Within r²SCAN, VNb2Sr3O9 (space group P-3m1) is found to have a maximum spin magnetic moment on a single atom of 2.230 μB. Within GGA-PBEsol, Na2ClF (space group P4/mmm) (remark: doubtful) is found to have a harmonic mean of the directional hole effective masses of 1.893 m_0. δ-molybdenum mononitride (space group P63mc) was studied in SevenNet-l3i5 (machine-learned potential), where its volume per atom equals 10.3 Å³/atom. Experimentally, it has a volume of 10.01 Å³/atom (diffraction). Within GGA-PBE, Pb2Pt2Y (space group I4/mmm) is found to have a density of states N(E) averaged over approximately EF ± 0.2 eV of 0.592 states/eV per atom. Within r²SCAN, divanadium nitride (space group P-3m1) is found to have a volume per atom of 10.5 Å³/atom. Within GGA-PBE, NbTaO5 (space group P1) (P1 order with 33% unlike pairs) is found to have an enthalpy of formation of -2.75 eV per atom. Within SevenNet-0 (machine-learned potential), Sn2HfZrO6 (space group R3m) (remark: without LO-TO splitting) is found to have a highest optical phonon frequency at Γ of 727 cm-1. Within LDA, NaAg2PS4 (space group I-42m) is found to have an enthalpy of formation of -0.50 eV per atom.